First-principles data

compound	space group	system	theory	remark	result	experimental value
WMoS₂Se₂	#187	-0.5% uniaxial strain along [1-100]	r2SCAN+D3(BJ)	-	volume per atom 19.1 Å3/atom	-
Pb₂FeTaO₆	#123	-	PBE+U	not the ground state	max. atomic spin moment m_s 4.180 μB	Pb2FeTaO6 (alloy, R3m): ordered moment = 3.08 μB (for Fe, 10 K, neutron powder diffraction)
LiMn2S4	I41/amd	on the lattice of LiMn2Se4	DFT (PBE)	-	net spin moment 1.00 μ_B/atom	-
ordered SnS₁.₂₅Se₀.₇₅	-	free-standing 2D crystal, +1% uniaxial strain in its plane, at right angles to a shortest lattice vector, other dimensions held	HSEsol	doubtful	electron affinity (EA) 4.97 eV	-
Fe₂PtNi	#47	+4.5% biaxial strain in the (010) plane, other dimensions held	DFT (LDA)	-	net spin moment 1.69 μ_B/atom	-
Mn2SSe	R-3m	no spin	DFT (PBE)	-	calculated band-gap energy 0.00 eV	-
monoclinic ZrO2	P21/c	-	HSE06@PBE	-	calculated band-gap energy 5.54 eV	band gap = 5.5 eV
Ge₇C	#215	+3% biaxial strain in the (001) plane	GFN1-xTB (tight binding)	-	volume per atom 21.9 Å3/atom	-
SiO2	C2/c	-1.5% uniaxial strain along [001]	DFT (PBE)	-	cell parameter a 8.994 Å; b 4.995 Å; cell parameter along the c axis 8.823 Å; mass density 2.168 g/cm³; average nearest-neighbor distance 1.620 Å; minimum first-shell distance around O 1.614 Å	unstrained SiO2 (phase not stated): density = 2.6 g/cm³ (not fused silica)
C₅Si	#156	+1.5% biaxial strain in the (0001) plane, other dimensions held	PBE0	-	calculated minimum direct band gap 5.178 eV	-
PaN	#225	-	DFT (r2SCAN)	-	Poisson's ratio from the Hill-averaged bulk and shear moduli 0.315; longitudinal wave velocity of the polycrystalline aggregate 5.208 km s⁻¹; polycrystalline shear wave velocity 2.708 km s⁻¹; θ_D^el 364.9 K	-
ordered Ge₀.₃Si₀.₇	#44	+1.6% biaxial strain in the (001) plane	GLLB-SC	-	calculated band-gap energy 0.50 eV	Ge0.3Si0.7 (alloy, amorphous): optical gap = 1.5 eV (film, hydrogenated amorphous alloy)
Sb₂Br₂ClI₃	-	free-standing 2D crystal	DFT (PBE)	-	average nearest-neighbor distance 2.853 Å; distance between the outermost atomic planes 3.742 Å; cell parameter a 7.418 Å; b 12.72 Å; mean distance between the antimony site and the 6 closest atoms 2.928 Å	-
Hf₂TiMoSi₄	#6	-2% biaxial strain in the (001) plane	WC	-	electronic density of states near the Fermi level (within about 0.2 eV) 0.497 states/eV per atom	-
InSe	-	free-standing 2D crystal	AM05	-	calculated minimum direct band gap 1.599 eV	-
W4Ag	I4/m	-	EAM (force field)	without LO-TO splitting	maximum zone-center phonon frequency (no LO-TO splitting) 214 cm^-1	-